First-principles data

Li7Fe6O13 (R-3) by r2SCAN+U => energy of formation -1.88 eV per atom
Ca13Ni2Zn3 (Immm) by r2SCAN => net moment 0.00 μB per atom
CaZnPH (P4/nmm) by PBE => density 3.55 g/cm³, energy above competing phases 18 meV/atom, cohesive energy 2.83 eV/atom
Li2TiO3 (P3_112) by the Bethe-Salpeter equation (on r2SCAN's bands) => binding energy of the lowest singlet exciton by the Bethe-Salpeter equation 0.815 eV, height of the first bright exciton above the lowest singlet 248 meV, separation of the lowest singlet from the first that isn't dark 0.000 meV, total oscillator strength of the first bright exciton 1.27 per nm³, best-polarised oscillator strength of the first bright exciton 1.9 per nm³, height of the lowest singlet exciton above the lowest triplet 35.6 meV
CsV2As2 (I4/mmm), no spin by r2SCAN+rVV10 => density 5.33 g/cm³, cohesive energy 3.86 eV/atom, states at Fermi level 0.978 per eV per atom
TaSbO3 (C2/m) by r2SCAN+D4 => volume 17.2 Å³ per atom
AgAuSe3 (P2_1/m) by r2SCAN+rVV10 => volume 24.6 Å³ per atom
Ba2SbI (Fm-3m) by r2SCAN => calculated least direct gap 1.23 eV
BaNi2(AsO4)2 (R-3) by DFT (r2SCAN) => band gap of the r2SCAN run from which G0W0 starts 3.03 eV
Li4SnO4 (P-43m) by r2SCANh => volume 10.0 Å³ per atom
ZnMn4S5 (P3m1) by r2SCAN+rVV10 => density 3.57 g/cm³, energy above competing phases 10 meV/atom, cohesive energy 4.16 eV/atom
Mg2ZnN2 (C2/c) by HSE06 => net moment 0.00 μB per atom
Cs2BaF4 (Cmce) by r2SCAN+rVV10 => density 4.37 g/cm³, energy above competing phases 76 meV/atom, cohesive energy 4.45 eV/atom
BiPd2AuO6 (Cmmm) by r2SCAN+rVV10 => largest atomic moment 0.33 μB, magnetisation 0.00 T, size of the spin polarisation at Fermi level 0.0 %, lead of parallel spins over the best other order -14.4 meV per magnetic atom
UZr2O6 (P4_2/nmc) by r2SCAN => density 8.06 g/cm³, energy above competing phases 84 meV/atom, cohesive energy 7.40 eV/atom, states at Fermi level 0.14 per eV per atom
MnF3 (P6/mmm) by r2SCAN+U => energy of formation -2.74 eV per atom [measured: MnF3 (C2/c): formation enthalpy -1071.1 kJ/mol (298 K)]
SrHf(BO3)2 (P2_1/m) by r2SCAN => net moment 0.00 μB per atom
Sr2Ge (Fm-3m) by PBE => volume 37.8 Å³ per atom [measured: Sr2Ge (Pnma): volume 33.67 Å³/atom (diffraction)]
Cu2S (P42_12) by r2SCAN+rVV10 => exfoliation energy 29.7 meV/Å²
MoO2Cl2·H2O (Pmn21) by r2SCAN+rVV10 => energy of formation -1.45 eV per atom [measured: MoO2Cl2(H2O) (phase not stated): formation enthalpy -245.4 kcal/mol (298 K)]
Ag2Hg3S4 (P-1) by HSE06 => calculated band gap 1.37 eV
Sr2HgS3 (C2/m) by r2SCAN => energy of formation -1.70 eV per atom
Li3BiO3 (R-3) by r2SCAN => volume 13.0 Å³ per atom [measured: Li3BiO3 (P-1): volume 12.51 Å³/atom (diffraction)]
YNiMn2O6 (Immm) by r2SCAN => largest atomic moment 2.96 μB, magnetisation 0.69 T, size of the spin polarisation at Fermi level 100 %, lead of parallel spins over the best other order -17 meV per magnetic atom
NaMnO2 (R-3) by r2SCAN+U => largest atomic moment 3.22 μB, magnetisation 0.00 T, lead of parallel spins over the best other order -124 meV per magnetic atom [measured: NaMnO2 (C2/m): ordered moment 2.92 μB (for Mn, neutron powder diffraction)]
Bi2AlS2Cl5 (P-1) by r2SCAN+D4 => energy of formation -1.21 eV per atom
Na5LiAs (P4/nmm) by PBE => net moment 0.00 μB per atom
Ra4Sr2Bi2O11 (I4/mmm) by r2SCAN => calculated least direct gap 1.70 eV
MgAl2Se4 (P-3m1) by r2SCAN+rVV10 => energy of formation -1.13 eV per atom
SrCaS2 (P63mc) by r2SCAN+rVV10 => energy of formation -2.45 eV per atom
NaCaIrH6 (F-43m) by r2SCAN => density 4.70 g/cm³, energy above competing phases -59 meV/atom, cohesive energy 3.35 eV/atom
TlCu3Se2 (C2/m) by r2SCAN+rVV10 => volume 19.2 Å³ per atom